First-principles data

In experiments on InP (F-43m), the surface energy is 0.86 J/m² ((110) face, fracture surface energy). When wurtzite indium(III) phosphide(10-10) [#186] (14.6 Å film) is calculated with PBE, the surface energy is 0.5 J/m². When an Al_Ta[0] center (site 1 of 3) in TiTa3Al2C2 [#156] (32-atom cell) is calculated with r²SCAN, the mean radial shift ⟨Δr⟩ of the defect's first neighbours (negative if inward) is 0.002 Å and the largest displacement of a host atom is 0.051 Å. We ran rev-vdW-DF2 on a V_B[0] center in BN (boron nitride) [#42] (24-atom cell) and found that its mean radial shift ⟨Δr⟩ of the defect's first neighbours (negative if inward) is 0.075 Å and its largest displacement of a host atom is 0.084 Å. We ran PBE on TaNbAsP [#44] and found that its E_f is -0.8 eV per atom. We ran PBE on a two-dimensional structure of SnS2 (tin(IV) sulfide) and found that its ionization potential is 6.7 eV. When the (100) surface of Ga3PAs2 [I-4m2] (4.0 Å film) is calculated with HSE06@PBE, the ionization potential is 5.6 eV. We ran r2SCAN+D3(BJ) on a two-dimensional structure of TaWMoS6 [#8] (2 layers) and found that its mean NN distance is 2.409 Å, its geometric thickness (center to center of the outermost atoms) is 9.185 Å and its average spacing between adjacent layers is 6.066 Å. When a Zr_Hf center (site 2 of 3) in Hf5TiN6 [#164] (1 in 20) is calculated with r²SCAN, the density of electronic states g(E) within roughly 0.4 eV on either side of the Fermi level is 0.311 states/eV per atom. We ran MACE-MPA-0 (machine-learned potential) on Y2CdZrO6(001) [#14] (8.6 Å film) and found that its surface energy is 1.2 J/m². When a two-dimensional structure of MgSn5O6 [#25] (1 layer) is calculated with HSE06@PBE (remark: doubtful), the electron affinity χ is 2.1 eV. We ran BLYP on the (110) surface of GaAlN2 [P4/mmm] (18.6 Å film) and found that its ionization potential is 4.2 eV. When Li4ZnCd3As4 [#215] is calculated with PBE+D3(BJ)+U, the hole eff. mass (directional harmonic avg.) is 0.095 m0, the VRH shear modulus G is 34.74 GPa, the Young's modulus E in the Hill approximation is 86.35 GPa, the maximum zone-centre vibrational frequency of the computational cell is 337.5 cm-1, the E_mix (ref. LiCdAs and LiZnAs, both F-43m) is 3.831 meV per atom and the VRH Poisson's ratio is 0.243. When an Al_Ge center in GeSi5 [#10] (1 in 4) is calculated with PBEsol, the energy of substitution is 0.8 eV. Experimentally, Te (P3121) has a volume of 34.00 Å³/atom (diffraction). We ran PBE+D3 on Te (tellurium) [#5] and found that its volume per atom is 34 Å^3/atom. When TaNbO5 [#6] is calculated with HSE06, the theoretical widest DOS gap near the Fermi level EF is 3.197 eV and the theoretical energy gap between occupied and unoccupied states is 3.197 eV. When wurtzite magnesium telluride(10-10) (12.0 Å film) is calculated with r2SCAN+D3(BJ), the electron affinity χ is 3.1 eV.